compound, symmetry, functional, calculated band-gap energy [eV], observed
monoclinic LiInPb₂, "P2/m, No. 10", r²SCAN, 0.00, -
orthorhombic Fr₂Rb₂OBr₂, "Pbam, No. 55", r²SCAN+rVV10, 1.50, -
BaCd2P2, Pnma, r²SCAN, 1.01, "BaCd2P2 (P-3m1): band gap 1.46 eV (powder, photoluminescence)"
triclinic Pd₃Se₂S₄, "P1̄, No. 2", HSE06, 1.76, -
Ca2ZrO4, Pbam, HSE06, 5.47, -
Cs3YF6, R-3, DD-r²SCANH with spin-orbit coupling, 11.42, -
rhombohedral NaLaS₂, "R3m, No. 160", HSE06, 3.29, -
NaCuBe2O4, C2/m, HSE06, 2.38, -
cubic ZnNiAl₄O₈, "F4̄3m, No. 216", r²SCAN+U, 3.19, -
hexagonal BOBr, "P6₃/m, No. 176", HSE06, 6.23, -
cubic Tl₄I₃Br, "Im3̄m, No. 229", HSE06, 2.24, -
monoclinic Ba₃Sn₂O₅(OH)₄, "C2/m, No. 12", r²SCAN, 3.14, -
tetragonal Tl₂TeI₂Cl₄, "I4/m, No. 87", GW (G0W0 from r²SCAN), 3.11, -
rhombohedral Ra₂AcNbO₆, "R3̄, No. 148", HSE06, 4.61, -
rhombohedral SbSBr, "R3̄m, No. 166", HSE06, 1.46, SbSBr (Pnma): band gap 2.22 eV
tetragonal Ca₄P₂O, "I4/mmm, No. 139", r²SCAN, 1.62, -
monoclinic ZrTiN₂Cl₂, "P2₁/m, No. 11", DD-r²SCANH with spin-orbit coupling, 2.56, -
tetragonal BaHg₂F₆, "I4/mmm, No. 139", DD-r²SCANH with spin-orbit coupling, 5.52, -
tetragonal CaSnO₃, "I4/mcm, No. 140", HSE06, 4.10, "CaSnO3 (Pnma): band gap 4.6 eV (powder, diffuse reflectance)"
cubic Na₃SbSe₃, "Pm3̄m, No. 221", r²SCAN+rVV10, 0.00, -
trigonal PbGeTeO₆, "P312, No. 149", r²SCANh, 3.57, -
monoclinic Li₄Sr₃Ge₂N₆, "C2/m, No. 12", HSEsol, 3.39, -
tetragonal Li₂Mn₃Te₄, "I4̄2m, No. 121", HSE06, 2.64, -
rhombohedral Tl₂Y₂SnTe₅, "R3m, No. 160", HSE06, 0.84, -
orthorhombic CsPtAs₃, "Cmcm, No. 63", HSE06, 0.00, -
La2O2Cl, P4/nmm, r²SCAN+rVV10, 0.00, -
orthorhombic Mn₃AsS₂, "Immm, No. 71", r²SCAN, 0.00, -
rhombohedral TlPF₆, "R3̄m, No. 166", HSE06, 7.23, -
rhombohedral RaNiI₆, "R3̄m, No. 166", HSE06, 0.00, -
tetragonal Sr₂TaSbO₆, "I4/m, No. 87", HSE06, 2.71, -
o-HfO₂, "Pca2₁, No. 29", PBE0, 6.85, HfO2 (phase not stated): band gap 5.65 eV (indirect)
trigonal Ra₂SeBr₂, "P3̄m1, No. 164", HSE06, 3.88, -